Calculated properties

When AgAu₄Mg₂ (I4/mmm) is calculated with PET-OMat-S (machine-learned potential), the mean atomic volume is 19.3 Å^3/atom.
When TeS2 (R-3m) (+2.4% uniaxial strain along [11-20]) is calculated with HSE06+D3, the mean atomic volume is 25.5 Å^3/atom.
We ran DFT (LDA) on As₃In₄N (P3m1) (3 GPa) and found that its mean atomic volume is 23.3 Å^3/atom.
When AuLi₂Zn (F-43m) is calculated with LAK, the mean atomic volume is 15.2 Å^3/atom.
When In2Ga2As3Sb (P3m1) (-0.5% biaxial strain in the (0001) plane) is calculated with DFT (LDA), the mean atomic volume is 26.1 Å^3/atom.
When Pb₃Se₆Sn₂ (C2) is calculated with PET-MAD-S 1.6 (machine-learned potential), the mean atomic volume is 30.0 Å^3/atom.
We ran PET-OMat-S (machine-learned potential) on Ca₂La₂Ru (P4/mmm) and found that its mean atomic volume is 35.7 Å^3/atom.
When TaNb3Au2 (Amm2) is calculated with r2SCAN+D3(BJ)-ATM+SOC, the mean atomic volume is 17.4 Å^3/atom.
We ran DFT-PBEsol on Na₂O₄RbSb (I-42m) and found that its mean atomic volume is 17.0 Å^3/atom.
We ran r2SCAN+rVV10 on As₂Co₂HfZr (P-4m2) and found that its mean atomic volume is 16.0 Å^3/atom.
When AsCl₆K₂Tl (R3) is calculated with hybrid DFT (HSE06) (remark: doubtful: the cell may not be fully relaxed), the mean atomic volume is 32.2 Å^3/atom.
When K₂NbO₆Ta (Imm2) is calculated with OFR2, the mean atomic volume is 12.8 Å^3/atom.
When BaBrClH (Pm) (2 GPa) is calculated with optB88-vdW, the mean atomic volume is 26.0 Å^3/atom.
We ran DFT (LDA) on WP (P-6m2) and found that its mean atomic volume is 14.1 Å^3/atom. Experimentally, WP (Pnma) has a volume of 14.39 Å³/atom (diffraction).
We ran hybrid DFT (HSE06) on stannite-type CuInMn₂Se₄ (I-42m) and found that its mean atomic volume is 25.3 Å^3/atom.
When AgCu₂Pt (P-6m2) is calculated with DFT-PBEsol, the mean atomic volume is 13.8 Å^3/atom.
When F₆PbTi (Fm-3m) (uniaxial strain ε = +1.5% along [001]) is calculated with DFT (r2SCAN), the mean atomic volume is 20.5 Å^3/atom.
When In₂Pd (I4/mcm) is calculated with DFT (r2SCAN), the mean atomic volume is 20.5 Å^3/atom.
We ran DFT-PBEsol on H₂PbRb (C2) and found that its mean atomic volume is 28.8 Å^3/atom.
When InNZr₂ (R-3m) is calculated with rev-vdW-DF2, the mean atomic volume is 17.6 Å^3/atom.
We ran DFT-PBEsol on BeCN₂ (I-4m2) (uniaxial strain ε = +1% along [001]) and found that its mean atomic volume is 9.4 Å^3/atom.
We ran DFT (LDA) on AlAuTi (F-43m) and found that its mean atomic volume is 17.9 Å^3/atom.
When MgHg2Zn2Se5 (I-4m2) is calculated with MACE-MPA-0 (machine-learned potential), the mean atomic volume is 27.2 Å^3/atom.
When CSi₃Ti₄ (Pm-3m) is calculated with PET-MAD-S 1.6 (machine-learned potential), the mean atomic volume is 14.7 Å^3/atom.
When Pb2SSe (I41/amd) (at 2 GPa) is calculated with DFT (r2SCAN), the mean atomic volume is 27.1 Å^3/atom.
When KHg2AlS4 (I222) is calculated with r2SCAN+rVV10+SOC, the mean atomic volume is 25.1 Å^3/atom.
When Rh₃TiZr₂ (P4/mmm) is calculated with r2SCAN+SOC, the mean atomic volume is 16.6 Å^3/atom.
We ran r2SCAN+D3(BJ) on TiAs2S6 (R3) and found that its mean atomic volume is 23.6 Å^3/atom.
We ran DFT-PBEsol on CdSSeZn (P6₃mc) and found that its mean atomic volume is 23.5 Å^3/atom.
When Pd₂SbSiSr (I4mm) is calculated with MS1, the mean atomic volume is 20.8 Å^3/atom.
When Cd₅S₂Te₄Zn (P3m1) is calculated with hybrid DFT (HSE06), the mean atomic volume is 30.8 Å^3/atom.
When CaN₃Ti₂ (Immm) is calculated with DFT (r2SCAN), the mean atomic volume is 11.9 Å^3/atom.